First-principles data

Formula  Space group  System  Functional  Remark  Calculated E_gap [eV]  expt.
magnesium metaniobate (MgNb2O6)  Pnma, #62  -  G0W0 with spin-orbit coupling  -  4.83  MgNb2O6 (Pbcn): optical gap = 4.2 eV (single crystal, 15 K, optical absorption edge)
B1 Ca3 O3 Sb1  P63/mmc, #194  -  HSE06  -  2.89  -
Y2Ge2O7  P43212  -  DD-r2SCANH with spin-orbit coupling  -  7.32  -
Ag1 Os2 Pr5  I4/mcm, #140  -  PBEsol  4f levels left out  0.00  -
Ca5As4P4  C2/m  -  HSE06  -  1.66  -
O5 Pb3 Ti1  P21, #4  -  r2SCAN+rVV10  -  2.95  -
chalcopyrite CuInS2  I-42d  -  an optimally tuned hybrid with spin-orbit coupling  -  1.26  band gap = 1.5 eV (chalcopyrite)
cadmium selenate (CdSeO4)  Pmn21, #31  -  HSE06  -  4.23  -
Hg2CdZnS4  I-42m  -  HSE06 with spin-orbit coupling  -  1.40  -
Ge1 In2 Mg1 N4  I-42m, #121  -  HSE06  -  1.98  -
half-Heusler TiPtGe  F-43m, #216  start: r²SCAN  GW (G₀W₀@r2SCAN)  -  1.22  -
O3 Sr1 Zn2  Pmn21, #31  -  HSE06  -  3.24  -
Cu1 Li3 O12 V4  C2, #5  -  an optimally tuned hybrid with spin-orbit coupling  -  2.08  -
elemental chlorine (Cl)  Cmce, #64  -  HSE06  -  4.30  -
ferric niobate (FeNbO4)  C2/m, #12  -  HSE06  -  3.67  FeNbO4 (alloy, Pbcn): band gap = 2.08 eV (photoelectrochemical spectral response)
Ag1 Sb3  R-3m, #166  -  r2SCAN+rVV10  -  0.00  -
H1 Mn1 Ni1 O3  Cmc21, #36  -  r2SCAN  -  1.83  -
La3 N1 Sb3  C2/m, #12  -  r2SCAN+rVV10  -  0.00  -
B1 Ga3 N4  Cm, #8  -  HSE06  -  3.67  -
GaAl2N3  Cm  -  r2SCANh  -  4.69  GaAl2N3 (alloy, P63mc): band gap = 4.87 eV (film, optical transmittance and reflectance)
Ag2 Sn1 Te4 Tl2  P2/c, #13  -  HSE06  -  0.13  -
B1 Ca2 Ir1  R3m, #160  -  optB86b-vdW  -  0.00  -
Mo1 N2 Pr1  Pnma, #62  -  r2SCAN  4f levels left out  0.00  -
Co1 Ge1 Pb1  F-43m, #216  -  r2SCAN  -  0.00  -
HgCdO2  C2/m  -  HSE06  -  1.96  -
HgSb2  P1  no spin  r2SCAN+rVV10  -  0.00  -
In2 Mo1 O6  P321, #150  -  r2SCANh  -  3.24  -
AgMnO2  C2/m  -  r2SCAN+U  -  1.14  band gap = 1.43 eV (powder, indirect optical transition)
Ba3 Hf2 O7  I4/mmm, #139  -  r2SCAN0  -  6.23  -
Ba2InSbO6  Fm-3m  -  HSE06  -  2.71  -
Ba4 O1 Sb2  I4mm, #107  -  HSE06  -  1.17  -
Mg6 S1 Se5  C2/m, #12  -  r2SCAN  -  2.55  -